First-principles data

With DFT (r2SCAN), we obtain for MoPtS4 (P-6m2) (remark: doubtful: it includes the strain energy of another functional's geometry) a formation energy from the elements of -0.35 eV per atom.
With DFT (PBEsol), we obtain for Mo2Co (Fm-3m) (at 1.5 GPa) a cell volume per atom of 15.0 Å³ per atom.
Calculations on an atomically thin sheet of MgCaCl4 with PBE+D3(BJ) yield a calculated VBM–CBM gap of 5.44 eV.
Calculations on SmBCO (Ba2SmCu3O7) with hybrid DFT (HSE06) yield a maximum spin magnetic moment on a single atom of 4.921 Bohr magnetons.
Calculations on PbGe9 (Imm2) with DFT (PBEsol) yield a formation energy from the elements of 0.07 eV per atom.
With PBE+U, we obtain for Na2FeC2O6 (R-3) a lattice parameter a of 5.046 Å and a cell parameter along the c axis of 16.69 Å.
With DFT (PBE), we obtain for TiSi (Cmmm) (+1% [100] uniaxial strain) a maximum first-shell Ti–neighbour separation r_max of 2.818 Å and a strain averaged over the two transverse directions of -0.441 %.
With DFT (PBE), we obtain for Ga3Al2N5 (I-4m2) (+1% uniaxial strain along [100]) a cell parameter along the c axis of 22.28 Å, a theoretical density of 4.863 g/cm³, an average nearest-neighbor distance of 1.940 Å, a shortest Al nearest-neighbour distance of 1.912 Å, a maximum first-shell Al–neighbour separation r_max of 1.925 Å and a strain averaged over the two transverse directions of -0.266 %.
Calculations on TaMo3 (Pm-3m) with EAM (force field) yield a cell volume per atom of 17.3 Å³ per atom.
With DFT (PBE), we obtain for TlBiS2 (R-3m) (+0.75% equibiaxial strain in (0001)) a strain energy per atom of 0.688 meV/atom and an average of the two in-plane principal stresses (tension taken as positive) of 0.541 GPa.
With PET-OMat-S (machine-learned potential), we obtain for Hf4Nb (P-3m1) (0.5 GPa) a cell volume per atom of 21.6 Å³ per atom.
With DFT (PBEsol), we obtain for Na2Mg5Sn3 (I4/mmm) (+1.5% biaxial strain in the (001) plane) a cell volume per atom of 25.7 Å³ per atom.
With hybrid DFT (HSE06), we obtain for Sn3PtS8 (R-3m) a calculated VBM–CBM gap of 1.89 eV.
With WC, we obtain for Pt3NiGeSi3 (Pm) (remark: doubtful: it includes the strain energy of another functional's geometry) a formation energy from the elements of -0.61 eV per atom.
Calculations on SnPbSi (Cm) with PET-OMAD-S (machine-learned potential) (remark: without LO-TO splitting) yield a highest optical phonon frequency at Γ of 418 1/cm.
In the lab, CuCl2 (C2/m) shows an ordered moment of 0.5 μB (for Cu, at 2 K, by neutron diffraction, on a powder). Calculations on tolbachite (CuCl2) with PBE+D4 yield a maximum spin magnetic moment on a single atom of 0.488 Bohr magnetons and an energy difference ΔE with respect to the R-3m phase of -51.51 meV/atom.
With DFT (r2SCAN), we obtain for ordered AlSb0.25As0.75 (P-43m) a formation energy from the elements of -0.51 eV per atom.
With PET-OMat-S+D3(BJ) (machine-learned potential), we obtain for InGaAl2N4 (P3m1) (-1% equibiaxial strain in (0001)) a cell volume per atom of 11.7 Å³ per atom.
Calculations on ScN (P6_3mc) (fixed InN cell) with DFT-LDA yield an isotropic shear modulus μ (Hill approximation) of 53.43 GPa, a polycrystalline Young's modulus (Hill) of 137.5 GPa, an elastic stiffness constant C11 of 192.9 GPa, an elastic stiffness constant C12 of 84.41 GPa and an elastic stiffness constant C13 of 73.73 GPa.
With DFT (PBE), we obtain for B35 FeGe (spin-restricted) (remark: doubtful: it includes the strain energy of another functional's geometry) a relative energy vs. the run started from ferromagnetic order of 228.0 meV per Fe atom.
Calculations on La2AgInSb4 (P-4m2) (at 1.5 GPa) with PET-MAD-S 1.6 (machine-learned potential) yield a cell volume per atom of 27.3 Å³ per atom.
Calculations on SrLaGaO4 (I4mm) (+1% equibiaxial strain in (110)) with DFT (PBEsol) yield a lattice strain perpendicular to the (110) planes of -0.808 %.
As measured, Sb (R-3m) at ambient pressure has a volume of 30.21 Å³/atom (299 K, diffraction). Calculations on A7 Sb (3 GPa) with MACE-MPA-0 (machine-learned potential) yield a cell volume per atom of 29.8 Å³ per atom.
With MACE-MPA-0 (machine-learned potential), we obtain for PdPt3SiGe3 (Pm) (remark: without LO-TO splitting) a highest optical phonon frequency at Γ of 323 1/cm.